Calculated properties

Calculations on tiemannite (HgSe) (+2.4% biaxial strain in the (001) plane) with PET-OMat-S (machine-learned potential) yield an energy relative to the unstrained structure of 3.986 meV/atom and an average in-plane stress (tensile positive) of 0.875 GPa. With rev-vdW-DF2, we obtain for β-H₂NiO₂ (started as C2/m) a Voigt–Reuss–Hill shear modulus of 41.35 GPa, an isotropic Young's modulus in the Voigt–Reuss–Hill (VRH) scheme of 102.4 GPa, an elastic stiffness constant C11 of 172.5 GPa, an elastic stiffness constant C12 of 70.79 GPa, an elastic stiffness constant C13 of 28.79 GPa and an elastic stiffness constant C33 of 67.89 GPa. In the lab, unstrained Ni0.5Pt0.5 (alloy, Fm-3m) shows an ordered moment of 0.28 μB (for Ni, magnetic diffuse neutron scattering). With DFT (PBE), we obtain for NiPt in R-3m (+1.5% shear strain between [0001] and [11-20]) a density of electronic states g(E) within roughly 0.2 eV on either side of the Fermi level of 1.464 states/eV per atom, an average Fermi velocity of 3.271 10⁵ m/s, a spin polarisation of the electronic states near the Fermi level of -66.62 %, a max. atomic spin moment m_s of 0.822 μ_B, an energy relative to the unstrained structure of 0.774 meV/atom and a shear stress τ of 1.260 GPa. Calculations on orthorhombic Al₃PAs₂ in #44 with DFT (PBEsol) yield a hole eff. mass (directional harmonic avg.) of 0.268 m_0. With DFT (PBE), we obtain for orthorhombic MnMgSSe in #25 (remark: not the ground state; without LO-TO splitting) an ω_max(Γ) of 313 1/cm. Calculations on monoclinic GaInTe₃ in #12 with DFT (PBE) (remark: doubtful) yield a density of electronic states g(E) within roughly 0.2 eV on either side of the Fermi level of 0.258 states/eV per atom. In the lab, In2O3 (Ia-3) shows a highest zone-centre phonon of 636 cm⁻¹ (at 10 K, by Raman spectroscopy, on a single crystal). Calculations on tetragonal In₂O₃ in #115 (on the lattice of Gd2O3) with SevenNet-l3i5 (machine-learned potential) (remark: without LO-TO splitting) yield an ω_max(Γ) of 503 1/cm. With DFT (PBE), we obtain for hexagonal AlRbSiO₄ in #173 (+1.5% uniaxial strain along [11-20]) an energy relative to the unstrained structure of 0.877 meV/atom and a stress along the uniaxial loading direction (positive for tension) of 1.373 GPa. Calculations on monoclinic ordered TiSe₀.₇₅Te₁.₂₅ in #6 with r²SCAN+D3(BJ) yield a crystal density of 5.733 g/cm^3, an average nearest-neighbour interatomic distance of 2.633 Å, a unit-cell parameter a of 6.381 Å, a unit-cell parameter b of 3.669 Å, a length of lattice vector c of 13.30 Å and a β angle of the conventional unit cell of 97.44 degrees. Calculations on monoclinic ordered ZnS₀.₆Te₀.₄ in #5 (+3% uniaxial strain along [010]) with DFT (PBEsol) yield a calculated minimum direct energy gap of 1.393 eV. Calculations on monoclinic Ti₄ScHf₃Si₈ in #6 (+2.4% biaxial strain in the (001) plane, other dimensions held) with PET-OMat-S (machine-learned potential) yield an energy relative to the unstrained structure of 18.52 meV/atom and an average in-plane stress (tensile positive) of 7.200 GPa. Calculations on orthorhombic MnCrCuO₄ in #74 with PBE+U yield a unit-cell parameter a of 6.030 Å, a unit-cell parameter b of 6.050 Å and a length of lattice vector c of 8.498 Å. With Stillinger-Weber (force field), we obtain for CdHgSTe in P3m1 (-1.5% biaxial strain in the (0001) plane, other dimensions held) (remark: without LO-TO splitting) an ω_max(Γ) of 339 1/cm. Calculations on hexagonal SnMoW₂S₈ in #187 with PBE+D3(BJ) yield an E_f of -0.72 eV atom⁻¹. Calculations on MgCd2ZnTe4 in Cm with vdW-DF-C09 yield an E_f of -0.41 eV atom⁻¹. Calculations on cubic ordered Sr₀.₅Ca₀.₅TiO₃ in #225 with DFT (PBEsol) yield a unit-cell parameter a of 7.742 Å, a crystal density of 4.573 g/cm^3 and an average nearest-neighbour interatomic distance of 2.096 Å.